Calculated properties

* ordered Hf0.5Ti0.5S2 (010) surface (Cmmm), 16.8 Å film: HSE06 calculated energy band gap 0.96 eV
* BaSr3F8 (C2/m): SevenNet-l3i5+D3(BJ) (machine-learned potential) E_f -4.03 eV per atom
* CaNi2Si (10-10) surface (P63/mmc), 3.4 Å film: PBE (remark: doubtful: it includes the strain energy of another functional's geometry) E_surf 1.65 J m⁻²
* tetragonal Heusler FeRh2Sb (100) surface, 8.1 Å film: PBE E_surf 1.46 J m⁻²
* ordered SnS1.4Se0.6 (Cm), two-dimensional crystal, 1 layer: PBE+D3(BJ) (remark: doubtful) VBM depth below vacuum 6.23 eV
* MgZnCd8Se10 (Pm): PET-OMAD-S (machine-learned potential) E_f -0.63 eV per atom
* HgZnBiBr (11-20) surface (P3m1), 7.0 Å film: PBE+D3(BJ) conduction band minimum below the vacuum level 4.06 eV
* MgCo6Si2Ge4 (P-6m2): r2SCAN V/N 12.4 Å3/atom
* ordered Cd0.5Zn0.5O (P3m1), neutral Cd self-interstitial, 36-atom cell: PBEsol calculated ε(lowest unoccupied) − ε(highest occupied) 0.000 eV
* BiSb3Te6 (Cm), two-dimensional crystal, 1 layer: PBE+D3(BJ) cleaving energy 0.46 J m⁻²
* SrCa5Nb2O8 (I4/mmm): PBEsol E_f -2.48 eV per atom
* InGa2AlP4 (010) surface (Cm), 5.9 Å film: HSE06@PBE conduction band minimum below the vacuum level 4.19 eV
* InGaS3 (R32), Al substitutional on Ga, 1 in 6: PBE (remark: doubtful) calculated ε(lowest unoccupied) − ε(highest occupied) 0.430 eV
* GaSn (I-4m2), Al substitutional on Sn, 1 in 16: r2SCAN (remark: doubtful: it includes the strain energy of another functional's geometry) substitutional energy 0.38 eV
* ScSbSeTe2, two-dimensional crystal: rSCAN (remark: doubtful) VBM depth below vacuum 6.13 eV
* CuAu-ordered In0.5Ga0.5P (P-4m2): PET-MAD-S 1.6+D3(BJ) (machine-learned potential) Voigt–Reuss–Hill shear modulus 39.41 GPa, E_Hill 100.5 GPa, formation energy referenced to the F-43m phases of InP and GaP 26.23 meV per atom, Poisson's ratio (Voigt–Reuss–Hill average) 0.274, isotropic aggregate VP 5.285 km/s, transverse sound velocity vt of the polycrystalline aggregate 2.946 km/s
* Ti2Nb2CN3 (Pmmm): LDA electronic DOS in a window of about ±0.4 eV centered on the Fermi energy 0.414 states/eV per atom
* TaS2, P substituting for S in a sheet, 1 in 24: PBEsol WF 6.06 eV
* alpha-GeSe, two-dimensional crystal, 2 layers: HSE06@PBE calculated energy band gap 1.48 eV; vs experiment: GeSe (Pnma): band gap 1.26 eV (nanostructure, 4 layers, diffuse reflectance)
* ordered Mg0.4Zn0.6O (Cm): PBEsol+D3(BJ) calculated maximum gap around the Fermi energy 1.468 eV, calculated ε(lowest unoccupied) − ε(highest occupied) 1.468 eV; vs experiment: Mg0.4Zn0.6O (alloy, wurtzite, P63mc): optical gap 4.35 eV (film, 298 K, approximate, excitonic absorption edge, barrier layers, optical transmittance)
* ZrTi2VC4 (Pmmm), Nb substitutional on vanadium, 1 in 4: revTPSS electronic DOS in a window of about ±0.4 eV centered on the Fermi energy 0.305 states/eV per atom
* HfGeTe4 (Cmc21): HSE06@PBE calculated energy band gap 0.62 eV; vs experiment: optical gap 0.6 eV (assuming an indirect gap, at room temperature, from a Tauc plot of absorption)
* Bi3SbTe6, neutral missing Te atom (site 4 of 6) in a sheet, 20-atom cell: rSCAN conduction band minimum below the vacuum level 4.49 eV
* Li2TaNbO6 (R3), neutral H interstitial, 40-atom cell, from the pure elements: PBE (remark: doubtful: it includes the strain energy of another functional's geometry) defect formation enthalpy ΔHf 1.29 eV